DFT results

HSE06+D3(BJ) predicts that Si substituting for Bi (site 1 of 3) in Bi3InSe6 (Cm) (1 in 9) has a computed largest energy gap near the Fermi level of 0.594 eV, a computed ε(lowest unoccupied) − ε(highest occupied) of 0.594 eV, a net spin magnetization integrated over the cell of 1 μB and a largest local magnetic moment (spin contribution) of 0.216 μB. Experiment gives Bi1.5In0.5Se3 (alloy, R-3m) a band gap of 0.6 eV (film, optical).
DFT-r2SCAN gives a neutral strontium vacancy defect (Vac$_\text{Sr}$) in SrZn$_3$Ga (I4mm) (25-atom cell) a density of states within about 0.4 eV of the Fermi energy of 0.415 states/eV per atom.
DFT-HSE06 predicts that a neutral nickel vacancy defect (Vac$_\text{Ni}$) in HfNiGe (F$\bar{4}$3m) (24-atom cell) has a computed largest energy gap near the Fermi level of 0.214 eV and a computed ε(lowest unoccupied) − ε(highest occupied) of 0.214 eV.
DFT-HSE06 gives the (11$\bar{2}$0) face of ordered Sr$_{0.5}$Ca$_{0.5}$ZnSi (P$\bar{3}$m1) (8.4 Å film) an ionisation energy of 3.75 eV.
DFT-HSE06 gives strontium at the barium position (Sr$_\text{Ba}$) in BaPtPdAl$_2$ (Cmme) (1 in 6) a density of states within about 0.4 eV of the Fermi energy of 0.474 states/eV per atom.
DFT-PBEsol gives bromine at the fluorine position (Br$_\text{F}$) (3-fold site) in β-BaZrF$_6$ (1 in 24) (remark: doubtful: a label or description may not fit the structure that was computed) an average nearest-neighbor distance at the doped site of 2.793 Å.
DFT-HSE06 gives the (001) surface of CuPtSb (Cmce) (6.4 Å film) a density of states within about 0.2 eV of the Fermi energy of 0.376 states/eV per atom.
SOGGA predicts that neutral antisite cobalt on the iron sublattice (Co$_\text{Fe}$) in FeCo$_2$ (P4/mmm) (24-atom cell) has a density of states within about 0.4 eV of the Fermi energy of 1.142 states/eV per atom, a spin polarization near the Fermi level of -72.77 %, a net spin magnetization integrated over the cell of 48.75 μB and a largest local magnetic moment (spin contribution) of 2.726 μB.
PBEsol+SOC predicts that the (101) face of SrFe$_2$P$_2$ (I4/mmm) (3.6 Å film) has a γ$_{surf}$ of 1.61 J/m².
DFT-r2SCAN predicts that the (110) face of Ta$_8$Ni (I4/mmm) (20.2 Å film) has a work function of 4.89 eV.
DFT (LDA) predicts that a neutral aluminum vacancy defect (Vac$_\text{Al}$) (site 4 of 4) in CaMg$_3$Al$_8$ (P3m1) (36-atom cell) has a density of states within about 0.4 eV of the Fermi energy of 0.436 states/eV per atom.
PET-OMat-S (machine-learned potential) predicts that niobium at the titanium position (Nb$_\text{Ti}$) in TiMnCoPt (F$\bar{4}$3m) (1 in 8) has a substitution energy E$_{sub}$ of 1.07 eV.
r2SCAN+rVV10 gives TlCuSe (P4/nmm) a unit-cell parameter a of 4.021 Å and a c of 8.309 Å. Measurements on it find a = 4.087, c = 8.195 Å (X-ray diffraction).
AM05 predicts that a (010)-oriented slab of Cs$_4$RuO$_4$ (about 13 Å thick (on the ordered crystal's own axes)) has a magnetic moment per atom of 0.22 μB/atom.
SOGGA gives Mo substituting for Al in B2 RhAl (Pm-3m) (1 in 16) a density of states within about 0.4 eV of the Fermi energy of 0.500 states/eV per atom, a spin polarization near the Fermi level of 17.26 % and a largest local magnetic moment (spin contribution) of 1.153 μB.
DFT-r2SCAN gives the (001) face of LiCaSb (Pnma) (4.1 Å film) an electron affinity χ of 1.83 eV.
r2SCAN+rVV10+SOC gives lead at the ruthenium position (Pb$_\text{Ru}$) in B2 TiRu (Pm$\bar{3}$m) (25% Pb) a density of states within about 0.4 eV of the Fermi energy of 0.809 states/eV per atom.
DFT-PBEsol predicts that a sheet of GeP has an electron affinity χ of 4.42 eV.
PBEsol+SOC predicts that oxygen at the hydrogen position (O$_\text{H}$) in Cs$_2$LiMnH$_6$ (P$\bar{3}$m1) (5.56% O) has a net spin magnetization integrated over the cell of 6.999 μB, a largest local magnetic moment (spin contribution) of 2.530 μB and a largest orbital moment magnitude on any atom of 0.014 μB.
PBEsol+DMFT predicts that Sc$_2$ZrTaNi$_8$Ga$_4$ (Imm2) has a maximum long-time d-shell magnetic moment in the paramagnetic phase of 0.051 μB, a maximum instantaneous local moment of a d shell of 1.026 μB and an effective mass enhancement of 1.131.
DFT-r2SCAN gives the (100) face of KRuO$_4$ (I4$_1$/a) (8.5 Å film) a density of states within about 0.2 eV of the Fermi energy of 0.491 states/eV per atom, a spin polarization near the Fermi level of 98.63 % and a largest local magnetic moment (spin contribution) of 0.663 μB.
DFT-r2SCAN predicts that a neutral Sr interstitial in Sr2V2O7 (P-1) (44-atom cell, from the pure elements) has a formation energy of -0.59 eV.
DFT-PBEsol predicts that the (11$\bar{2}$0) face of MgIr$_2$Zn$_6$ (R$\bar{3}$m) (7.3 Å film) has a work function of 4.19 eV.
DFT (LDA) predicts that Cu$_2$CoIrS$_4$ (Pm) has an average electron effective mass of 0.42 m0.
DFT-PBEsol gives Al2Ti2GeO9 (C2/m) a K$_0$ of 153 GPa.
DFT-PBEsol gives CoPtNi2 (I4/mmm) a computed bandgap of 0.00 eV.
DFT-PBEsol predicts that Li$_2$CaBr$_4$ (C2/m) has an E$_{form}$ of -1.88 eV per atom.
DFT-HSE06 gives the (11$\bar{2}$0) face of MnPtGe (P$\bar{6}$m2) (8.5 Å film) (remark: doubtful: it includes the strain energy of another functional's geometry) a γ$_{surf}$ of 1.25 J/m².
LDA+U predicts that the (110) face of K$_2$NiO$_2$ (I4/mmm) (5.5 Å film) has a largest local magnetic moment (spin contribution) of 1.363 μB.
rSCAN predicts that the (010) face of orthorhombic BeSiN$_2$ (8.6 Å film) has a computed lowest direct band-gap energy E$_{dir}$ of 4.022 eV.
DFT-r2SCAN gives silicon at the antimony position (Si$_\text{Sb}$) in Ba$_3$SbO$_6$ (R$\bar{3}$) (1 in 4) a density of states within about 0.4 eV of the Fermi energy of 0.744 states/eV per atom.
DFT-PBEsol gives tantalum at the scandium position (Ta$_\text{Sc}$) (next to 2 Hf, 9 Sc and 1 Zr) in Sc$_8$Hf$_2$Zr (P$\bar{1}$) (1 in 24) a substitution energy E$_{sub}$ of 0.52 eV.